At the HSE level, SnB [R3m] shows a computed electronic band gap of 0.0 eV. At the r²SCAN level, AgMgKTe2 [I-4m2] shows a computed electronic band gap of 1.9 eV. According to r²SCAN, Pb2FeMnLa [I-4m2] (remark: not the ground state) has a computed electronic band gap of 0.0 eV. According to HSE, Cs4RbF5 [C2/m] has a computed electronic band gap of 7.2 eV. According to HSEsol, Cu3P [Pm-3m] has a computed electronic band gap of 1.2 eV. At the HSE level, Na2RbCsSe2 [P4mm] shows a computed electronic band gap of 2.9 eV. According to GW (G0W0 from r2SCAN), Tl2MoNaF6 [Fm-3m] (+2% (111) biaxial strain) has a computed electronic band gap of 3.5 eV. According to rSCAN, AlBP2 [R3m] (+1% strain applied along the [0001] axis) has a computed electronic band gap of 0.8 eV. According to HSE03, KCs2Cl3 [P-3m1] (lattice fixed to that of Cs2KBr3) has a computed electronic band gap of 5.5 eV. At the LDA (VWN) level, TiZrBSe [R3m] shows a computed electronic band gap of 0.0 eV. According to HSE12s, Rh2Ru4WTa [P4/mmm] has a computed electronic band gap of 0.0 eV. According to HISS, Pt3La2Ca [P4/mmm] has a computed electronic band gap of 0.0 eV. According to HSE, Hg4MgSTe4 [I-4m2] has a computed electronic band gap of 0.5 eV. According to HSE, IrCdRbI4Cl2 [C2] has a computed electronic band gap of 2.9 eV. At the r2SCAN50+SOC level, Zn6S5O [Pm] shows a computed electronic band gap of 4.8 eV. At the HSE level, Sc2NbSi2 [P4/mbm] shows a computed electronic band gap of 0.0 eV. At the DD-RSH-CAM level, ThNF [R-3m] (+0.75% (0001) biaxial strain) shows a computed electronic band gap of 4.2 eV. In the lab, unstrained ThNF (R-3m) shows a band gap of 3.0 eV (approximate experimental value). At the HSE level, CoSc4 [I4/m] (-0.5% (100) biaxial strain) shows a computed electronic band gap of 0.0 eV. At the OFR2 level, Al5P2As3 [Imm2] shows a computed electronic band gap of 1.5 eV. At the LAK level, Sc2O2S [P-3m1] (-4.5% strain applied along the [0001] axis) shows a computed electronic band gap of 3.1 eV. According to HSE, WZnMgCaO6 [R3] has a computed electronic band gap of 4.7 eV. At the r2SCAN+rVV10+SOC level, Nb2TaS2Se4 [P3m1] shows a computed electronic band gap of 0.0 eV. At the r2SCAN+SOC level, Mo3Ta [Fm-3m] shows a computed electronic band gap of 0.0 eV. At the GGA-PBEsol level, TaBaNO2 [P4mm] (remark: doubtful: two programs disagree under PBEsol) shows a computed electronic band gap of 0.9 eV. In the lab, TaBaNO2 (cubic perovskite, Pm-3m) shows a band gap of 1.8 eV (powder, diffuse reflectance). At the optB88-vdW level, AgPdY2 [P4/mmm] shows a computed electronic band gap of 0.0 eV. According to B3LYP, Ag2SOH2 [Pmn21] has a computed electronic band gap of 2.2 eV. At the r2SCAN+SOC level, La3SbBiAs [C2/c] (at 2 GPa) shows a computed electronic band gap of 0.0 eV. According to HSE, SnSi2C3 [Imm2] has a computed electronic band gap of 1.9 eV. According to HISS, Ni2MgSi2 [I4/mmm] has a computed electronic band gap of 0.0 eV. According to GGA-PBEsol, TlCu2BSe4 [I-4] has a computed electronic band gap of 0.0 eV. According to SCAN, GaB2NAs2 [P3m1] has a computed electronic band gap of 0.3 eV. At the HSE06+D3(BJ) level, MoVSSe3 [P3m1] (lattice fixed to that of TaMoSSe3) (remark: doubtful) shows a computed electronic band gap of 0.3 eV.